formula	space group	case	lab value	theory	remark	result
SnGeSi8C10	P1	-	-	DFT-PBE	-	mass per unit volume 3.988 g/cc; mean distance to the closest neighbouring atom 1.906 angstrom; unit-cell parameter a 5.474 angstrom; lattice constant b 6.319 angstrom; lattice parameter c 7.069 angstrom; mean bond length at the Sn site for 4-fold coordination 2.125 angstrom
SnSi3	P3m1	(11-20) surface, 4.0 Å film, hydrogen-capped	-	hybrid DFT (HSE06)	-	ionization energy 5.95 eV
Nb4AsP3	C2	Hf on the Nb site (site 2 of 3), with 6.25% hafnium	-	DFT-PBE	-	unit-cell parameter a 4.784 angstrom; lattice constant b 11.55 angstrom; lattice parameter c 4.784 angstrom; ⟨dNN⟩ (dopant site, 6-fold coordination) 2.615 angstrom; relative change in volume per atom 0.844 %
TaNb2Cr3N6	P31m	-	-	optB86b-vdW	-	calculated VBM–CBM gap 0.00 eV
HfTiO4	P-42_1m	(100) face, 7.1 Å slab	-	DFT-PBEsol	-	electron affinity 5.03 eV
GeBi2Sb2Te7	P3m1	neutral vacant Sb site (site 1 of 2), simulation box of 36 atoms	-	rev-vdW-DF2	doubtful	net spin magnetic moment per cell 0.363 μ_B; largest atomic spin magnetic moment 0.039 μ_B
theta-Al2O3	-	-	Al2O3 (hR10, R-3c): band gap = 8.7 eV (ceramic, >99% purity)	HSE06+D3(BJ)	-	calculated Eg (direct) 6.456 eV
GeSi3	Cmcm	neutral Si self-interstitial, supercell size: 32 atoms, chemical potential limit: Si-rich	-	PET-MAD-S 1.6 (machine-learned potential)	-	formation energy 3.86 eV
NiAs-type PdSb	-	-	-	DFT (LDA)	-	D(E) averaged from about 0.2 eV below to about 0.2 eV above EF 0.431 states/eV per atom; Fermi-surface average of vF 8.240 10⁵ m/s
Cd3BeS3Se	R3m	Cl on the Se site, 1 of 4 replaced	-	DFT (r2SCAN)	-	unit-cell parameter a 7.990 angstrom; lattice parameter c 10.05 angstrom; mean dopant–nearest-neighbour distance 2.218 angstrom; relative change in volume per atom 0.727 %
GeSn3O8	P2/m	neutral vacant Sn site (site 1 of 2), simulation box of 48 atoms	-	DFT (r2SCAN)	-	net spin magnetic moment per cell 4 μ_B; largest atomic spin magnetic moment 0.726 μ_B
InGaP2	P3m1	(11-20) face, 4.0 Å slab	-	HSE06@PBE	-	ionization energy 6.14 eV
YAlO3	R-3c	(11-20) surface, 8.0 Å film	-	DFT (LDA)	-	electron affinity 3.01 eV
TaRu2Al	P4/mmm	(110) face, 4.4 Å slab	-	DFT-PBEsol	-	D(E) averaged from about 0.2 eV below to about 0.2 eV above EF 0.935 states/eV per atom
wurtzite ZnTe	P63mc	(11-20) surface, 8.6 Å film	ZnTe (F-43m): surface energy = 0.56 J/m² ((110) face, fracture energy, fracture experiments)	AM05	-	surface energy γ 0.26 J/m^2
CeAsS	P4/nmm	(100) face, 3.9 Å slab	-	DFT-PBEsol	-	vacuum work function 4.32 eV
LiOs2AgO6	R32	-	-	DFT-PBE	-	D(E) averaged from about 0.4 eV below to about 0.4 eV above EF 0.570 states/eV per atom
Ga2TeSe	R3m	2D sheet, thickness of 3 layers	-	HSE06@PBE	doubtful	electron affinity 3.54 eV
tetragonal ZrO2	-	(100) face, 9.0 Å slab	ZrO2 (phase not stated): electron affinity = 2.4 eV	DFT (r2SCAN)	-	electron affinity 1.86 eV
HfMoP2	Imm2	-	-	WC	-	density of states at the Fermi level 0.150 states/eV per atom; Fermi-surface average of vF 3.095 10⁵ m/s
Mg2CdZnO4	P4/mmm	neutral vacant O site (next to 4 Mg and 2 Zn), simulation box of 32 atoms	-	DFT-PBE	-	calculated widest band gap in the vicinity of the Fermi level 1.393 eV; calculated HOMO-LUMO gap 1.393 eV
1T-TaS2	-	2D sheet, layer number N = 1	TaS2 (P-3m1): work function = 5.2 eV	rev-vdW-DF2	-	vacuum work function 5.21 eV
NaO4I	C2/c	-	-	HSE06@PBE	-	calculated widest band gap in the vicinity of the Fermi level 4.123 eV; calculated HOMO-LUMO gap 4.123 eV
GaAl	R-3m	(10-10) face, 6.7 Å slab	-	PBE+D3	doubtful	D(E) averaged from about 0.2 eV below to about 0.2 eV above EF 0.392 states/eV per atom
Ga4TeSe2S	P3m1	Si substituting for Ga (site 3 of 4), 1 in 16	-	DFT (LDA)	doubtful	net spin magnetic moment per cell 0.000 μ_B; largest atomic spin magnetic moment 0.000 μ_B
Ta2O5	Cmmm	(010) face, 6.6 Å slab	Ta2O5 (phase not stated): electron affinity = 3.3 eV	DFT-PBEsol	-	electron affinity 3.85 eV
Ga2BSbAs2	P3m1	(11-20) surface, 3.9 Å film	-	DFT (r2SCAN)	-	calculated VBM–CBM gap 1.56 eV
Sc2GaN3	P-3m1	(10-10) face, 10.8 Å slab	-	LAK	doubtful: it includes the strain energy of another functional's geometry	surface energy γ 3.01 J/m^2
PdNiZn2	Pmmm	(110) face, 4.3 Å slab	-	DFT (r2SCAN)	-	vacuum work function 4.54 eV
BiInAsSb	R3m	(11-20) face, 6.2 Å slab	-	DFT-PBEsol	-	vacuum work function 4.13 eV
Ir2RhAl3	P-3m1	-	-	DFT-PBE	-	highest Γ-point phonon frequency of the simulation cell 324.0 cm^-1; directionally averaged bare plasma frequency 4.545 eV; unscreened plasma energy in the basal plane 4.551 eV; c-axis Drude plasma frequency 4.534 eV; orientation-averaged ρλ product 19.70 10⁻¹⁶ Ω m²; bulk resistivity × MFP, basal plane 19.68 10⁻¹⁶ Ω m²
Ni2SiO4	Fd-3m	Bi on the Si site, 1 of 4 replaced	-	DFT-PBEsol	-	unit-cell parameter a 8.212 angstrom; ⟨dNN⟩ (dopant site, 4-fold coordination) 2.124 angstrom; relative change in volume per atom 7.306 %